Calculated properties

| Compound | Symmetry | System | Functional | Result | measured |
|---|---|---|---|---|---|
| LaTe3 | Cmcm | - | HSE | calculated energy gap 0.0 eV | band gap 0 eV (a metal, no gap) |
| TlAu3O6 | C2/m | - | r²SCAN+rVV10 | in-plane effective electron mass m*_e,∥ 1.2 m_e; electron effective mass for density of states calculations 1.8 m_e; conduction-band effective DOS at 300 K 5.9e+19 per cm³; spacing of the two lowest CBs 0.99 eV; effective mass of holes 1.3 m_e; in-plane hole effective mass m*_h,∥ 1.4 m_e | - |
| TiNiP | Pnma | - | r²SCAN | product of resistivity and electron mean free path along the least favourable axis 28.7 ×10⁻¹⁶ Ω m² | - |
| Ba2PdIrO6 | I4/m | - | r²SCAN shifted to the HSE06 gap | refractive index at 589 nm (E ⊥ c) 4.88; refractive index for 589 nm light polarised parallel to the c-axis 2.72 | - |
| NbMnGe | P-62m | - | r²SCAN | net magnetic moment μ 0.0 μB per atom | - |
| MgCd3(CO3)4 | R-3 | - | r²SCAN with spin–orbit coupling | SOC-induced valence-band spin splitting 0.00 meV; spin-splitting coefficient α_VB 0.00 eV Å; conduction-band spin splitting 0.00 meV; CB spin-splitting coefficient α 0.00 eV Å | - |
| La2Ni3GaGe4 | P-4m2 | - | r²SCAN | number of electrons in occupied 5d states per La atom 2.3; band center ε_5d − E_F of occupied La states -2.88 eV; number of electrons in occupied 4f states per La atom 0.2; band center ε_4f − E_F of occupied La states -1.84 eV; number of electrons in occupied 3d states per Ni atom 8.9; band center ε_3d − E_F of occupied Ni states -1.97 eV | - |
| BaY4Si3O13 | P63 | - | r²SCAN | mean Bader charge on barium atoms 1.59 e; mean Bader charge on yttrium atoms 2.30 e; mean Bader charge on silicon atoms 3.30 e; mean Bader charge on oxygen atoms -1.59 e | - |
| Rb2NdSmS4 | P2/m | - | r²SCAN+rVV10 | ΔE(VB1–VB2) 0.00 eV | - |
| Rb3Ac3NpSe8 | R-3m | recoil-free γ-ray resonance absorption by neptunium-237 | r²SCAN+rVV10 | δ(Np) relative to NpAl2 1 mm/s | - |
| Sr2CaCu2 | P4/mbm | - | r²SCAN | wavelength of the dip in R(λ) 410 nm; minimum reflectance of the dip 45 % | - |
| Li2Mg2IrAuIn2 | P-4m2 | - | r²SCAN | number of electrons in occupied 5d states per Ir atom 8.4; band center ε_5d − E_F of occupied Ir states -2.28 eV; number of electrons in occupied 5d states per Au atom 9.7; band center ε_5d − E_F of occupied Au states -5.21 eV; number of electrons in occupied 5s states per In atom 1.4; band center ε_5s − E_F of occupied In states -6.19 eV | - |
| Ti2NbN3 | Immm | - | r²SCAN | average Bader volume of Ti 7.8 Å³; average Bader volume of Nb 10.8 Å³; average Bader volume of N 11.0 Å³ | - |
| Ca3La5Te8 | R-3m | - | r²SCAN+rVV10 | V/N 33 Å3/atom | - |
| K3ZnNi2F9 | P-3m1 | - | r²SCAN+U | number of electrons in occupied 3p states per K atom 6.0; occupied K 3p band center relative to the valence band maximum -10.42 eV; number of electrons in occupied 3d states per Zn atom 10; occupied Zn 3d band center relative to the valence band maximum -3.04 eV; number of electrons in occupied 3d states per Ni atom 8.1; occupied Ni 3d band center relative to the valence band maximum -1.44 eV | - |
| Li2TlSbCl6 | R-3 | - | r²SCAN+rVV10 | ΔE(VB1–VB2) 1.67 eV | - |